Simulation summary

Within HSE06 hybrid DFT, AgHgSBr (Pmma) is found to have a computed maximum bandgap in the neighbourhood of the Fermi energy of 2.474 eV and a computed energy gap between occupied and unoccupied states of 2.474 eV. Within DFT (PBEsol), Al-site In (site 2 of 2) in gallium aluminum nitride Ga$_{2}$AlN$_{3}$ (Pm, No. 6) (1 out of 8) is found to have a computed maximum bandgap in the neighbourhood of the Fermi energy of 2.132 eV and a computed energy gap between occupied and unoccupied states of 2.132 eV. Measurements on Ga2AlN3 (alloy, P63mc) find a band gap of 4.09 eV (film, photoluminescence peak). Within HSE06 hybrid DFT, W-site Ru in sanmartinite (ZnWO$_{4}$) (1 out of 4) (remark: doubtful) is found to have a computed maximum bandgap in the neighbourhood of the Fermi energy of 1.819 eV. Within DFT (PBEsol), the magnesium gallium aluminum oxide MgGaAlO$_{4}$ (Cm, No. 8) is found to have a computed maximum bandgap in the neighbourhood of the Fermi energy of 3.488 eV and a computed energy gap between occupied and unoccupied states of 3.488 eV. Within PBE0, Ta-site Hf (site 2 of 2) in lanthanum lutetium tantalum oxide LaLuTa$_{2}$O$_{8}$ (P2, No. 3) (1 out of 4) is found to have a computed maximum bandgap in the neighbourhood of the Fermi energy of 4.334 eV, a computed energy gap between occupied and unoccupied states of 1.486 eV, a total spin magnetic moment of the cell of 1 μB and a maximum local spin moment of 0.399 μB. Within HSE06+D3(BJ), the magnesium vanadium iodide Mg$_{2}$VI$_{6}$ (P$\bar{1}$, No. 2) is found to have a computed maximum bandgap in the neighbourhood of the Fermi energy of 3.660 eV, a computed energy gap between occupied and unoccupied states of 3.660 eV and a maximum local spin moment of 2.797 μB. Pb3ZnSTe3 (Amm2) was studied in HSE06 hybrid DFT, where its computed maximum bandgap in the neighbourhood of the Fermi energy equals 1.161 eV and its computed energy gap between occupied and unoccupied states equals 1.161 eV. Bi$_{2}$InSe$_{4}$I (C2/m, No. 12) was studied in r²SCAN+D3(BJ), where its computed maximum bandgap in the neighbourhood of the Fermi energy equals 1.430 eV and its computed energy gap between occupied and unoccupied states equals 1.430 eV.